LuHBr<sub>2</sub> (P6<sub>3</sub>/mmc); PET-OMAD-S+D3(BJ) (machine-learned potential) (remark: without LO-TO splitting); maximum zone-center phonon frequency (no LO-TO splitting): 1195 cm^-1
Rb2ThPbSeS3 (Pm); DFT-HSE06 (remark: without LO-TO splitting); maximum zone-center phonon frequency (no LO-TO splitting): 276 cm^-1
RuLaBa<sub>2</sub>O<sub>6</sub> (R-3); DFT-HSE06 (remark: not the ground state; without LO-TO splitting); maximum zone-center phonon frequency (no LO-TO splitting): 760 cm^-1
AuRb<sub>2</sub>As (Cmcm); DFT-HSE06 (remark: without LO-TO splitting); maximum zone-center phonon frequency (no LO-TO splitting): 205 cm^-1
ZnSr<sub>2</sub>O<sub>3</sub> (Immm); DFT-r2SCAN (remark: without LO-TO splitting); maximum zone-center phonon frequency (no LO-TO splitting): 532 cm^-1
Ni<sub>3</sub>Sb (Pm-3m); PET-OMat-S (machine-learned potential) (remark: without LO-TO splitting); maximum zone-center phonon frequency (no LO-TO splitting): 243 cm^-1
NbS (niobium monosulfide) (Pm-3m); optB88-vdW (remark: without LO-TO splitting); maximum zone-center phonon frequency (no LO-TO splitting): 376 cm^-1
BaSbO<sub>3</sub> (C2/m), cell parameters taken from BaBiO<sub>3</sub>; DFT-PBEsol (remark: without LO-TO splitting); maximum zone-center phonon frequency (no LO-TO splitting): 514 cm^-1 [experiment: unstrained BaSbO3 (breathing-distorted cubic perovskite, Fm-3m): highest zone-centre phonon 672 cm⁻¹ (powder, Raman scattering)]
AuPd (P-6m2); DFT-PBEsol (remark: without LO-TO splitting); maximum zone-center phonon frequency (no LO-TO splitting): 191 cm^-1
LiTaSe2 (P-6m2); PET-OMat-S+D3(BJ) (machine-learned potential) (remark: without LO-TO splitting); maximum zone-center phonon frequency (no LO-TO splitting): 270 cm^-1
RhV (Cmmm), uniaxially strained by +1.6% along [001], zero transverse strain; DFT-PBEsol (remark: without LO-TO splitting); maximum zone-center phonon frequency (no LO-TO splitting): 305 cm^-1
ordered MgLaLiSi<sub>1.5</sub>Ge<sub>0.5</sub> (C2); DFT-r2SCAN (remark: without LO-TO splitting); maximum zone-center phonon frequency (no LO-TO splitting): 398 cm^-1